Crystal, Symmetry, Method, Remark, net spin moment [μ_B/atom], expt.
holmium platinum indium hydride Ho3Pt3In3H, "P-6, No. 174", r²SCAN, 4f moments left out, 0.00, -
cesium tin oxide Cs2Sn2O3, "I213, No. 199", r²SCAN+rVV10, -, 0.00, -
LiTa2CS2, "P-3m1, No. 164", r²SCAN, -, 0.00, -
nickel platinum germanide NiPtGe, "P4/nmm, No. 129", r²SCAN, -, 0.00, -
europium zinc antimonide EuZn2Sb2, "P-3m1, No. 164", r²SCAN+rVV10, the magnetic order is undecided, 1.40, "saturation moment per atom = 1.318 μB (trigonal, single crystal, in a saturating field, 1.72 K, SQUID magnetisation)"
LaRh2In, Fm-3m, GGA-PBE, -, 0.00, -
La-Mg-Ni-Au compound La3Mg3Ni2Au, "P-6, No. 174", r²SCAN, -, 0.00, -
Ir-Zn-Ga compound IrZnGa, "Pnma, No. 62", r²SCAN, -, 0.00, -